When Sb-site Si (Si(Sb)) in paraelectric antimony sulphoiodide (1/8 substitution) is calculated with SevenNet-l3i5+D3(BJ) (machine-learned potential), the energy of substitution is 0.09 eV.

We ran DFT-LDA on rhombohedral lutetium sesquioxide [R-3c] (remark: doubtful) and found that its mean atomic volume is 12.8 Å³/atom. Experimentally, Lu2O3 (I213) has a volume of 14.02 Å³/atom (diffraction).

We ran GGA-PBEsol on hexagonal scandium silver germanide (ScAgGe) [P-62m] and found that its mean atomic volume is 17.9 Å³/atom.

When ScInN2 [R-3m] is calculated with r²SCAN+D3(BJ), the harmonic mean of the directional hole effective masses is 0.423 m₀, the G_VRH is 121.7 GPa, the VRH-averaged elastic modulus E is 304.7 GPa, the C11 is 408.1 GPa and the C12 is 117.1 GPa.

We ran rSCAN on a (110)-oriented CsCl-type TiZn surface (film 6.6 angstroms in thickness) (remark: doubtful: it includes the strain energy of another functional's geometry) and found that its surface energy per unit area is 2.02 J m-2.

We ran GFN1-xTB (tight binding) on orthorhombic ordered InP0.25As0.75 [Pmm2] and found that its θD^el is 187.1 K.

We ran PET-OMat-S+D3(BJ) (machine-learned potential) on Zn-site Bi (Bi(Zn)) in rhombohedral CdZnSeTe [R3m] (1/7 substitution) and found that its energy of substitution is 1.15 eV.

We ran GGA-PBEsol on the (110) surface of InN [F-43m] (7.1 Å film) and found that its EA is 4.71 eV. Experiment gives InN (P63mc) an electron affinity of 5.8 eV (approximate value).

When a (11-20)-oriented hexagonal manganese monoantimonide surface [P6_3/mmc] (film 8.0 angstroms in thickness) is calculated with GGA-PBEsol, the surface energy per unit area is 1.15 J m-2.

We ran PBE+rVV10L on a (11-20)-oriented rhombohedral ZrSiC2 surface [R3m] (film 8.2 angstroms in thickness) and found that its EA is 3.01 eV.

When cubic manganese cobalt aluminum silicide (MnCoAlSi) [F-43m] is calculated with r²SCAN, the mean carrier speed at the Fermi energy is 3.538 10⁵ m/s.

When Sb2S3 [C2/m] is calculated with GW (G0W0 from PBE), the calculated band-gap energy is 1.62 eV. Experimentally, Sb2S3 (stibnite, orthorhombic, Pnma) has a band gap of 1.71 eV (powder, UV-vis reflectance).